ordered W0.5Mo0.5Te2, sheet; GGA-PBE (remark: doubtful: the average over energy may be far from the value at the Fermi level itself, and can even change the other way); electronic DOS in a window of about ±0.4 eV centered on the Fermi energy 0.253 states/eV per atom
MgCd3S4 in P-43m; HSE06@PBE; calculated largest energy gap near the Fermi level 2.457 eV; calculated HOMO-LUMO energy gap ΔE_HL 2.457 eV
rhombohedral ordered SnS0.5Se0.5 in R-3m, (11-20)-oriented surface, 10.5 Å film; GGA-PBE; surface energy 0.36 J m-2
titanium silicide TiSi, (100) film, about 7 Å thick; GGA-PBEsol; electron work function 3.95 eV
1T-SnSe2 in P-3m1, sheet, 3 layers; PBEsol+D3; valence band maximum below the vacuum level 5.82 eV
orthorhombic iron cobalt phosphide FeCoP in Pnma, (0 0 1)-oriented surface, 6.5 Å film; GGA-PBEsol; surface energy 2.42 J m-2
titanium nitride TiN, (1 1 0)-oriented surface, 6.0 Å film; GGA-PBE; electron work function 3.28 eV; vs expt.: TiN (Fm-3m): work function = 3.74 eV
Sr2MgReO6 in Fm-3m; LDA; maximum site-projected spin moment 0.000 μB
SnPtSeS3, sheet; GGA-PBEsol (remark: doubtful); electron affinity 4.69 eV
beta-MgPd3 in Pm-3m, (111) surface, 4.5 Å film; MACE-MPA-0 (machine-learned potential); surface energy 1.15 J m-2
MoVS2Se2 in P3m1, neutral H interstitial, 24-atom cell, from the pure elements; PBE+D3(BJ); E_form -0.09 eV
LaAg2 in Imma, (110) surface, 4.0 Å film; r2SCAN+SOC (remark: doubtful: it includes the strain energy of another functional's geometry); surface energy 1.02 J m-2
Zr2Ti3MoN6 in Cm; GGA-PBE (remark: doubtful: it includes the strain energy of another functional's geometry); E_f -1.66 eV atom⁻¹
monoclinic ordered SnSe1.25S0.75 in Cm, substitutional Sb on the S site (SbS) (site 1 of 3), 1 in 6; r²SCAN; cell parameter a 13.02 Å; b lattice parameter 7.647 Å; c-axis lattice parameter 7.713 Å; average distance from the dopant site to its 3 nearest neighbors 2.935 Å; relative change in volume per atom 1.196 %
trigonal AgBiAsI in P3m1; GGA-PBE; cell parameter a 4.275 Å; c-axis lattice parameter 7.521 Å; D_calc 7.237 g/cc; nearest-neighbor distance averaged over all atoms 2.931 Å; shortest interatomic distance 2.897 Å
tetragonal Nb2Cr2CN in P4mm; WC; electronic DOS in a window of about ±0.2 eV centered on the Fermi energy 0.417 states/eV per atom
rhombohedral KYF2I2 in R3m, sheet, 1 layer; PBE+D3(BJ) (remark: doubtful); electron work function 6.48 eV
C15 HfMo2, neutral Mo-on-Hf antisite defect (MoHf), 24-atom cell; GGA-PBEsol; average outward relaxation of the first-neighbor shell around the defect -0.015 Å; largest displacement of a host atom 0.018 Å
HfIr3 in Pm-3m, neutral O interstitial, 32-atom cell; GGA-PBEsol; electronic DOS in a window of about ±0.4 eV centered on the Fermi energy 0.634 states/eV per atom
orthorhombic Ni-Cu-Sn compound Ni2CuSn in Ama2; r²SCAN (remark: doubtful: it includes the strain energy of another functional's geometry); E_f -0.08 eV atom⁻¹
tetragonal strontium silver nickel arsenide SrAgNiAs2 in I-4m2, neutral vacant As site (VAs), under +2% of biaxial strain in the (001) plane, 25-atom cell; GGA-PBE; electronic DOS in a window of about ±0.4 eV centered on the Fermi energy 0.509 states/eV per atom
hexagonal Li-Pt compound LiPt in P-6m2, (11-20)-oriented surface, 8.3 Å film; GGA-PBE; surface energy 1.47 J m-2
rhombohedral ordered Sc0.5Ga0.5N in R-3m, substitutional Al on the Ga site (AlGa), under +1% of biaxial strain in the (0001) plane ({111} on the underlying cubic axes), 1 in 7; WC (remark: doubtful: it includes the strain energy of another functional's geometry); energy of substitution -2.15 eV
monoclinic NaOH in P2_1/m; GGA-PBEsol; cell volume per atom 10.4 Å³ per atom; vs expt.: volume = 10.98 Å³/atom (diffraction)